{"compound": "Sn2GeSe3", "space_group": "P3m1", "system": "-0.8% biaxial strain in the (11-20) plane", "method": "LDA", "atomic volume [Å3/atom]": 24}
{"compound": "ordered Cd0.5Zn0.5Al1.5In0.5O4", "space_group": "Cm, monoclinic", "method": "Hartree-Fock", "atomic volume [Å3/atom]": 11}
{"compound": "MoN (molybdenum mononitride)", "space_group": "P63/mmc, hexagonal", "system": "+1.2% biaxial strain in the (11-20) plane", "method": "r2SCAN+SOC", "atomic volume [Å3/atom]": 10, "experiment": "unstrained MoN (P63mc): volume = 10.01 Å³/atom (diffraction)"}
{"compound": "Nb-Ir-Ti-Al compound NbIrTiAl", "space_group": "F-43m, cubic", "method": "HSE06", "remark": "not the ground state", "atomic volume [Å3/atom]": 16}
{"compound": "BaSr2NiO4 (barium strontium nickel oxide)", "space_group": "C2/c, monoclinic", "system": "at 2.5 GPa", "method": "MACE-MPA-0+D3(BJ) (machine-learned potential)", "atomic volume [Å3/atom]": 16}
{"compound": "SrAuO2 (strontium gold oxide)", "space_group": "R-3m, rhombohedral", "method": "HSE06", "atomic volume [Å3/atom]": 20}
{"compound": "B1 magnesia", "method": "BLYP", "atomic volume [Å3/atom]": 10, "experiment": "volume = 9.44 Å³/atom (diffraction)"}
{"compound": "La3AuS6", "space_group": "P-1", "system": "-2.4% biaxial strain in the (001) plane", "method": "r2SCAN+SOC", "atomic volume [Å3/atom]": 26}
{"compound": "BIn3P4", "space_group": "Pmm2, orthorhombic", "method": "LDA", "atomic volume [Å3/atom]": 21}
{"compound": "ordered In0.2Ga0.2Al0.6P", "space_group": "Imm2, orthorhombic", "system": "+1% biaxial strain in the (001) plane", "method": "r2SCAN", "atomic volume [Å3/atom]": 22}
{"compound": "ZrPdSn", "space_group": "F-43m", "method": "LDA", "atomic volume [Å3/atom]": 20, "experiment": "volume = 21.05 Å³/atom (diffraction)"}
{"compound": "WGe", "space_group": "P213", "method": "HSE12", "atomic volume [Å3/atom]": 15}
{"compound": "Ir-Pt-Al compound IrPtAl2", "space_group": "Cmme, orthorhombic", "method": "PET-OMAD-S (machine-learned potential)", "atomic volume [Å3/atom]": 14}
{"compound": "Ba4GeP", "space_group": "P4/mmm, tetragonal", "method": "r2SCAN+SOC", "atomic volume [Å3/atom]": 40}
{"compound": "CrCoGe (chromium cobalt germanide)", "space_group": "P63/mmc, hexagonal", "method": "HISS", "remark": "doubtful: it relaxed to a cell whose proportions differ from the given one's by over 8%", "atomic volume [Å3/atom]": 14, "experiment": "volume = 12.43 Å³/atom (300 K, diffraction)"}
{"compound": "BaPbWO6 (barium lead tungsten oxide)", "space_group": "P312, trigonal", "system": "at 2 GPa", "method": "r2SCAN", "atomic volume [Å3/atom]": 16}
{"compound": "Ba2Cl2MgTe2", "space_group": "I4/mmm, tetragonal", "method": "r2SCAN+rVV10+SOC", "atomic volume [Å3/atom]": 36}
{"compound": "Sr4Te3 (strontium telluride)", "space_group": "R-3m, rhombohedral", "system": "at 1 GPa", "method": "r2SCAN-L", "atomic volume [Å3/atom]": 40}
{"compound": "c-zirconium(IV) nitride", "method": "HISS", "atomic volume [Å3/atom]": 11, "experiment": "volume = 10.94 Å³/atom (diffraction)"}
{"compound": "brookite titania", "method": "GFN1-xTB (tight binding)", "atomic volume [Å3/atom]": 10, "experiment": "volume = 10.72 Å³/atom (diffraction)"}
{"compound": "Y-Rh-Au-Cd compound YRhAuCd", "space_group": "Pmmm, orthorhombic", "method": "HSE06", "atomic volume [Å3/atom]": 19}
{"compound": "FeSb2", "space_group": "I4/mcm", "method": "HISS", "atomic volume [Å3/atom]": 21, "experiment": "FeSb2 (Pnnm): volume = 20.32 Å³/atom (diffraction)"}
{"compound": "MnSc2O (manganese scandium oxide)", "space_group": "R3m, rhombohedral", "method": "r2SCAN+rVV10", "atomic volume [Å3/atom]": 15}
{"compound": "Au4Pb4Bi3Sb (gold lead bismuth antimonide)", "space_group": "P-43m, cubic", "method": "AM05", "atomic volume [Å3/atom]": 28}